{"formula": "TiNb3Co7Cu", "sg": "No. 160", "case": "-4.5% uniaxial strain along [11-20]", "xc": "PBEsol", "electronic DOS in a window of about ±0.4 eV centered on the Fermi energy [states/eV per atom]": 1.428, "strain-induced change in total energy [meV atom⁻¹]": 28.85, "longitudinal stress in uniaxial tension (+) or compression (−) [GPa]": -16.56}
{"formula": "Fe2PdMn6", "sg": "No. 12", "xc": "r2SCAN", "remark": "not the ground state; doubtful", "electronic DOS in a window of about ±0.2 eV centered on the Fermi energy [states/eV per atom]": 0.862, "spin polarization near the Fermi level [%]": -6.57, "largest local magnetic moment (spin contribution) [μ_B]": 3.103}
{"formula": "InYPo2", "sg": "R-3m", "xc": "TM", "formation energy per atom [eV/atom]": -0.7}
{"formula": "CaZnPH", "sg": "No. 166", "xc": "HSE06", "average electron effective mass [m_e]": 0.41}
{"formula": "La2PbI2", "sg": "R-3m", "xc": "PET-OMat-S+D3(BJ) (machine-learned potential)", "formation energy per atom [eV/atom]": -1.3}
{"formula": "MnPd5Bi", "sg": "No. 123", "case": "spins parallel", "xc": "optB86b-vdW", "net magnetic moment μ [μB/atom]": 0.6}
{"formula": "MoB", "sg": "I41/amd", "case": "at 6 GPa", "xc": "PBEsol+DMFT", "max. long-lived d moment (PM state) [μ_B]": 0.061, "maximum short-time (τ = 0) d-shell moment [μ_B]": 1.714, "mass enhancement factor": 1.076}
{"formula": "Ti5CuNi2", "sg": "No. 131", "xc": "r2SCAN+rVV10", "formation energy per atom [eV/atom]": -0.1}
{"formula": "Cd4Hg2SeTe5", "sg": "No. 8", "xc": "Stillinger-Weber (force field)", "volume per atom [Å³ per atom]": 33}
{"formula": "NaBa2O6I", "sg": "No. 225", "xc": "PBEsol", "formation energy per atom [eV/atom]": -2.0}
{"formula": "TaCoSi", "sg": "No. 166", "xc": "HSE06", "formation energy per atom [eV/atom]": -0.1}
{"formula": "Fe6Ga2Al", "sg": "No. 12", "xc": "r2SCAN", "volume per atom [Å³ per atom]": 13}
{"formula": "ZnP2", "sg": "No. 160", "case": "-1% biaxial strain in the (11-20) plane", "xc": "r2SCAN", "calculated bandgap [eV]": 0.0, "observed": "unstrained ZnP2 (P41212): band gap = 2.14 eV (300 K, indirect absorption edge)"}
{"formula": "HfNi7", "sg": "No. 187", "xc": "PBEsol", "remark": "doubtful", "spin polarization near the Fermi level [%]": -42.75}
{"formula": "Ti6MoWFe4", "sg": "No. 139", "xc": "PET-OMat-S (machine-learned potential)", "formation energy per atom [eV/atom]": -0.3}
{"formula": "CrTi2SiC4", "sg": "No. 156", "xc": "SCAN", "largest local magnetic moment (spin contribution) [μ_B]": 2.117}
{"formula": "K3SbO4", "sg": "No. 218", "case": "-4.5% biaxial strain in the (001) plane", "xc": "HSE06", "calculated bandgap [eV]": 4.5}
{"formula": "LaZn4Ga2", "sg": "Cmmm", "case": "at 5 GPa", "xc": "HSE12s", "volume per atom [Å³ per atom]": 18}
{"formula": "C6Cl2N4S2", "sg": "No. 14", "case": "at 4 GPa", "xc": "r2SCAN+D3(BJ)", "hole effective mass (harmonic mean over directions) [m_e]": 2.515}
{"formula": "CsCu2P", "sg": "No. 141", "case": "at 2 GPa", "xc": "HSE06", "a-axis length [Å]": 7.626, "c-axis lattice parameter [Å]": 8.087, "ρ [g/cm³]": 4.109, "average nearest-neighbor distance [Å]": 2.514, "minimum distance from Cu to its nearest neighbors [Å]": 2.158, "longest Cu–neighbour distance in the first coordination sphere [Å]": 2.158}
{"formula": "SrI2", "sg": "R-3m", "xc": "BEEF-vdW", "volume per atom [Å³ per atom]": 51, "observed": "SrI2 (Pbca): volume = 41.45 Å³/atom (diffraction)"}
{"formula": "MgNa2SiSe4", "sg": "No. 121", "case": "on the lattice of MgAg2SiSe4", "xc": "HSE06", "calculated bandgap [eV]": 2.9}
{"formula": "HfTiV2N4", "sg": "No. 25", "xc": "PET-OMat-S (machine-learned potential)", "volume per atom [Å³ per atom]": 10}
{"formula": "HgZn3Se3Te", "sg": "No. 160", "xc": "mBEEF", "average electron effective mass [m_e]": 0.08}
{"formula": "C6H14N2", "sg": "No. 14", "xc": "r2SCAN+D3(BJ)-ATM", "average electron effective mass [m_e]": 1.19}
{"formula": "Fe3Co", "sg": "No. 71", "case": "+1.5% biaxial strain in the (010) plane", "xc": "PBEsol", "calculated bandgap [eV]": 0.0}
{"formula": "PbCdSn2Se4", "sg": "No. 10", "xc": "r2SCAN", "ρ [g/cm³]": 6.760, "average nearest-neighbor distance [Å]": 2.960, "a-axis length [Å]": 7.315, "length of lattice vector b [Å]": 4.232, "c-axis lattice parameter [Å]": 7.347, "∠(a, c) of the conventional cell [°]": 109.5}
{"formula": "hcp Al", "sg": "No. 194", "xc": "LAK", "volume per atom [Å³ per atom]": 16, "observed": "Al (Fm-3m): volume = 16.41 Å³/atom (diffraction)"}
{"formula": "tetradymite-type Sb2SeTe2", "sg": "R-3m", "case": "+1.8% shear strain between [1-100] and [0001]", "xc": "vdW-DF3-opt2", "calculated bandgap [eV]": 0.0, "observed": "unstrained Sb2SeTe2 (R-3m): band gap = 0.34 eV (296 K, optical transmission)"}
{"formula": "α-WB", "sg": "No. 141", "xc": "r2SCAN", "elastic constant C33 [GPa]": 616.1, "elastic constant C44 [GPa]": 243.4, "ν_VRH": 0.245, "vL (polycrystal) [km s⁻¹]": 6.482, "isotropic aggregate VS [km s⁻¹]": 3.766, "Debye characteristic temperature from elastic data [K]": 571.1, "observed": "Debye temperature = 391 K (calorimetric, low-temperature specific heat)"}
{"formula": "Ga2CrTeO8", "sg": "Cmmm", "case": "on the lattice of In2CrTeO8", "xc": "SOGGA11", "electronic DOS in a window of about ±0.4 eV centered on the Fermi energy [states/eV per atom]": 0.192, "spin polarization near the Fermi level [%]": 99.31, "largest local magnetic moment (spin contribution) [μ_B]": 2.083}
{"formula": "In3Ga3P2Sb3As", "sg": "P1", "xc": "MACE-MPA-0 (machine-learned potential)", "volume per atom [Å³ per atom]": 29}